DFT results

Compound; Symmetry; System; Functional; Remark; Result; experiment
zinc-blende CdTe; -; -0.5% (001) biaxial strain; GGA-PBEsol; -; "hole mass (harmonic mean over directions) 0.133 m_e; shear modulus (Hill average) 14.03 GPa; Young's modulus (Hill average) 37.91 GPa; energy relative to the unstrained cell 0.234 meV/atom; mean in-plane stress, positive in tension -0.198 GPa"; unstrained CdTe (F-43m): hole mass = 0.72 m_e, shear modulus = 14.2 GPa, Young's modulus = 36.5 GPa (polycrystal, 298 K, hot-pressed)
rock-salt YSe; -; -; r²SCAN; -; resistivity at 300 K 44.1 μΩ cm; -
ZrSiC₂; R3m; +2.25% uniaxial deformation along [0001], cell otherwise fixed; GGA-PBEsol; -; "hole mass (harmonic mean over directions) 0.764 m_e; energy relative to the unstrained cell 7.132 meV/atom; uniaxial stress, positive in tension 7.740 GPa"; -
MgAl₂O₄ spinel; Fd3̄m; -1.5% (001) biaxial strain; GGA-PBEsol; -; "lowest optical phonon at the zone centre (negative if imaginary) 250.2 cm⁻¹; mean lattice thermal conductivity at 300 K 36.23 W/(m K); lattice thermal conductivity across the c axis at 300 K 36.50 W/(m K); lattice thermal conductivity along the c axis at 300 K 35.71 W/(m K); mean lattice thermal conductivity at 300 K with a single isotope of each element 36.66 W/(m K)"; "unstrained MgAl2O4 (Fd-3m): thermal conductivity = 15 W/(m K) (ceramic); unstrained MgAl2O4 (spinel, Fd-3m): thermal conductivity = 14.6 W/(m K) (298 K), thermal conductivity = 0.15 W/(cm K), or 15 W/(m K) (single crystal, 298 K)"
fluorite CdF₂; Fm3̄m; -; LDA; without LO-TO splitting; top optical phonon 321 cm⁻¹; highest zone-centre phonon = 315 cm⁻¹ (300 K, Raman scattering)
ordered Mg₀.₅Cd₀.₅Te; P4̄m2; -; r²SCAN; -; "hole mass (harmonic mean over directions) 0.338 m_e; energy of mixing from CdTe and MgTe in the F-43m structure 1.838 meV/atom"; -
scandium yttrium gallium nitride ScYGaN₃; P3m1; at the lattice parameters of ScInGaN₃; GGA-PBEsol; -; mean electron mass 0.33 electron masses; -
lithium gallium sulfide LiGaS₂; I4̄2d; -; GGA-PBEsol; -; "elastic constant C13 41.80 GPa; elastic constant C33 64.36 GPa; elastic constant C44 33.69 GPa; Poisson's ratio (Hill average) 0.303; longitudinal speed of sound in a polycrystal 5.058 km/s; transverse speed of sound in a polycrystal 2.691 km/s"; -
niobium vanadium carbide NbVC; P3m1; -; GGA-PBEsol; -; volume 12.2 Å³ per atom; -
molybdenum tantalum carbide MoTaC₂; P3̄m1; at the lattice parameters of MoVC₂; GGA-PBEsol; -; "resistivity from phonons at 300 K (in the basal plane) 22.74 μΩ cm; resistivity from phonons at 300 K (along c) 24.32 μΩ cm; electron-phonon coupling constant λ 0.722; electrons' mean free path at 300 K 3.890 nm"; -
inverse perovskite Sc₃InC; -; -; PBEsol+SOC; -; volume 18.3 Å³ per atom; -
Sc2GaC2; I4/mmm; -; GGA-PBEsol; -; "density of states within about 0.2 eV of the Fermi level 0.412 states/eV per atom; shear modulus (Hill average) 92.55 GPa; Young's modulus (Hill average) 225.4 GPa; elastic constant C11 243.6 GPa; elastic constant C12 73.25 GPa; elastic constant C13 56.94 GPa"; -
tin silicide Sn₂Si; I4₁/amd; -; PET-OMAD-S (machine-learned potential); -; bulk modulus 65 GPa; -
ZnSiN₂; R3m; -1.5% (0001) biaxial strain; vdW-DF; -; "hole mass (harmonic mean over directions) 0.627 m_e; energy relative to the unstrained cell 6.237 meV/atom; mean in-plane stress, positive in tension -5.802 GPa"; -
gallium scandium indium nitride GaScInN₃; I4mm; -; GGA-PBE; doubtful; mean electron mass 0.13 electron masses; -
Nb-Cu-Ir compound NbCu₂Ir; P4/mmm; -; GGA-PBEsol; -; volume 13.7 Å³ per atom; -
wurtzite BeTe; -; -; HSE06@PBE; -; computed smallest direct gap 3.568 eV; BeTe (zinc blende, F-43m): smallest direct gap = 4.1 eV (300 K, optical reflection)
CaAl2Ge2; P-3m1; -; GGA-PBEsol; -; volume 21.1 Å³ per atom; volume = 21.68 Å³/atom (293 K, diffraction)
ZrS; P4/nmm; +2.25% shear strain between [100] and [001]; GGA-PBEsol; -; "mean distance to the nearest neighbour 2.585 Å; shortest distance from Zr to its first shell of neighbours 2.585 Å; longest distance from Zr to its first shell of neighbours 2.767 Å"; -
AlBNP; P3m1; -; GGA-PBEsol; without LO-TO splitting; top optical phonon 853 cm⁻¹; -
ordered YSc₀.₅Ga₀.₅N₂; R3̄m; -; GGA-PBE; -; mean electron mass 0.31 electron masses; -
hcp Mg; P63/mmc; -; GGA-PBEsol; -; volume 22.5 Å³ per atom; volume = 23.24 Å³/atom (diffraction)
LT-TiPtGe; -; pressurized to 12 GPa; GW (G₀W₀@PBEsol); -; computed smallest direct gap 2.413 eV; -
LiCu2Al; Fm-3m; -; PET-OMAD-S (machine-learned potential); without LO-TO splitting; top optical phonon 431 cm⁻¹; -
mercury hydride HgH₂; P4₂/mnm; -; GGA-PBEsol; -; volume 14.6 Å³ per atom; -
ordered AlAs₀.₅Sb₀.₅; P4̄m2; pressurized to 1 GPa; GGA-PBEsol; without LO-TO splitting; top optical phonon 360 cm⁻¹; -
fcc Au; -; -; GGA-PBEsol; -; "density 19.25 g/cm³; mean distance to the nearest neighbour 2.886 Å; lattice constant a 4.081 Å; mean distance from the Au site to its 12 nearest neighbours 2.886 Å"; density = 19.3 g/cm³ (fc cubic, 293 K), a = 4.079 Å (fcc, 298 K, X-ray diffraction)
NbWCN; P3m1; -; GGA-PBEsol; -; volume 10.5 Å³ per atom; -
TiNb₂CN₂; P6̄m2; -; GGA-PBEsol; -; "lowest optical phonon at the zone centre (negative if imaginary) 140.9 cm⁻¹; resistivity from phonons at 300 K (in the basal plane) 30.59 μΩ cm; resistivity from phonons at 300 K (along c) 43.75 μΩ cm; electron-phonon coupling constant λ 0.631; electrons' mean free path at 300 K 3.241 nm"; -
ordered InP₀.₇₅As₀.₂₅; P4̄3m; -; GGA-PBEsol; -; energy of formation -0.20 eV per atom; -
PbHCl; P4/nmm; -; GLLB-SC; -; hole mass (harmonic mean over directions) 0.482 m_e; -
LaIr2; Fd-3m; -; PET-OMAD-S (machine-learned potential); -; volume 18.7 Å³ per atom; volume = 18.92 Å³/atom (diffraction)